Task: estimate the PBEsol result for Pb3SiO (Pm-3m).
Answer: bulk modulus 66 GPa

Q: What does r2SCAN give for VTi2NbS8 (P2/m, No. 10) (remark: doubtful)?
A: The volume is 19 Å³/atom.

Task: estimate the PBE+D3 result for Ga4CaO7 (C2/c, No. 15) (under biaxial strain of +2% in the (001) plane).
Answer: computed smallest direct gap 2.347 eV

Q: What does WC give for AlCuCo2 (Pmmm, No. 47) (with the lattice vectors of Ta2CuAl)?
A: The net moment is 0.7 μB/atom.

Task: estimate the r2SCAN result for ordered Zn3Sb1.5As0.5 (R-3m, No. 166).
Answer: density of states within about 0.2 eV of the Fermi level 0.267 states/eV per atom

Q: What does TPSS give for LaIr2 (Fd-3m) (remark: doubtful)?
A: The density of states within about 0.2 eV of the Fermi level is 0.496 states/eV per atom.

Task: estimate the PBE result for NiB (P63/mmc).
Answer: volume 9 Å³/atom
In the lab, NiB (Cmcm) shows a volume of 8.02 Å³/atom (diffraction).

Task: estimate the GFN1-xTB (tight binding) result for ordered Sn0.25Ge0.75 (P3m1, No. 156) (shear strain of +1.5% between the [1-100] and [0001] directions).
Answer: energy relative to the unstrained cell 0.408 meV/atom and shear stress 0.332 GPa

Task: estimate the BLYP result for ordered Hf0.5Zr0.5O2 (P-4m2, No. 115) (under biaxial strain of -1.2% in the (001) plane).
Answer: volume 12 Å³/atom

Task: estimate the GFN1-xTB (tight binding) result for Ge2SiC (Pmm2, No. 25) (9 GPa).
Answer: density of states within about 0.2 eV of the Fermi level 0.289 states/eV per atom

Q: What does PET-OMAD-S (machine-learned potential) give for Zn3SSeTe (Imm2) (remark: without LO-TO splitting)?
A: The top optical phonon is 277 cm-1.

Task: estimate the LDA result for ordered Mg0.5Hg0.5F2 (Cmmm, No. 65) (under biaxial strain of +1.6% in the (100) plane).
Answer: energy relative to the unstrained cell 4.280 meV/atom and mean in-plane stress, positive in tension 3.624 GPa

Task: estimate the PBEsol result for Nb3AlC2 (P63/mmc) (+2% biaxial strain in the (0001) plane, other dimensions held).
Answer: density of states within about 0.4 eV of the Fermi level 0.346 states/eV per atom, energy relative to the unstrained cell 16.54 meV/atom and mean in-plane stress, positive in tension 9.579 GPa

Task: estimate the PBE result for Hf3Nb2Te10 (P-3m1) (remark: doubtful: it includes the strain energy of another functional's geometry).
Answer: energy of formation -0.6 eV/atom

Q: What does PBE give for Cr2Cs6O5 (Cm, No. 8)?
A: The largest spin moment on one atom is 1.949 μB.

Task: estimate the PBEsol0 result for Cd3SeTe2 (Imm2).
Answer: computed band gap 2.0 eV

Q: What does PBEsol give for BaSrTi2O6 (P4mm) (-1.5% biaxial strain in the (001) plane)?
A: The volume is 12 Å³/atom.

Q: What does PBEsol give for Cd3PbS2Se2 (Cm, No. 8) ((100) plane strained biaxially by +2%, remaining dimensions unchanged)?
A: The mean distance to the nearest neighbour is 2.640 Å, the shortest distance from Se to its first shell of neighbours is 2.653 Å and the longest distance from Se to its first shell of neighbours is 2.930 Å.

Q: What does PBE give for eskolaite (chromium(III) oxide) (5 GPa)?
A: The volume is 10 Å³/atom.
Experiment gives Cr2O3 (R-3c) at ambient pressure a volume of 9.64 Å³/atom (298 K, diffraction).

Q: What does LDA give for NbMoRuCo (Pmmm) (-0.5% biaxial strain in the (100) plane)?
A: The volume is 14 Å³/atom.

Task: estimate the LDA result for ordered AlSe0.875S0.125 (Pm, No. 6).
Answer: hole mass (harmonic mean over directions) 0.401 m_e

Task: estimate the GFN1-xTB (tight binding) result for TaSi3C4 (P3m1, No. 156) (+0.8% uniaxial strain parallel to [0001]).
Answer: density of states within about 0.2 eV of the Fermi level 0.458 states/eV per atom, energy relative to the unstrained cell 0.788 meV/atom and uniaxial stress, positive in tension 2.581 GPa

Task: estimate the PBE result for lithium bismuthide (P63/mmc, No. 194) (remark: doubtful: the average over energy may be far from the value at the Fermi level itself, and can even change the other way).
Answer: density of states within about 0.2 eV of the Fermi level 0.178 states/eV per atom

Q: What does r2SCAN give for Cr4CN3 (Pm-3m) (at 7.5 GPa) (remark: doubtful)?
A: The bulk modulus is 277 GPa.

Q: What does PET-MAD-S 1.6 (machine-learned potential) give for Ga2CO (P3m1, No. 156) (10 GPa)?
A: The volume is 12 Å³/atom.

Q: What does Stillinger-Weber (force field) give for ordered Cd0.6Zn0.4S (R3m, No. 160)?
A: The volume is 23 Å³/atom.

Q: What does HSE06 give for AlGa4AsPSb3 (P1, No. 1) (ordered P1 structure with 60% unlike-atom pairs)?
A: The computed band gap is 1.0 eV.

Q: What does PBE give for Al6GaPAs6 (Imm2, No. 44) (shear strain of +1.5% between the [010] and [100] directions)?
A: The mean distance to the nearest neighbour is 2.464 Å, the shortest distance from Al to its first shell of neighbours is 2.417 Å and the longest distance from Al to its first shell of neighbours is 2.478 Å.

Q: What does PBEsol give for ordered Hf0.5Ti0.5B2 (P6/mmm, No. 191)?
A: The lowest optical phonon at the zone centre (negative if imaginary) is 228.8 cm⁻¹.

Q: What does PBEsol give for CuNiV2Sc2 (P4/mmm, No. 123)?
A: The energy of formation is 0.0 eV/atom.

Task: estimate the PBE result for trigonal Te (P3121) (remark: doubtful).
Answer: lattice constant a 4.473 Å and mean distance to the nearest neighbour 2.915 Å
Experimentally, it has a = 4.45, c = 5.91 Å (298 K).

Q: What does LDA give for CsCl-type lead(II) selenide?
A: The density of states within about 0.2 eV of the Fermi level is 0.443 states/eV per atom, the mean Fermi velocity is 5.710 10⁵ m/s and the energy relative to the Cmcm structure is 164.5 meV/atom.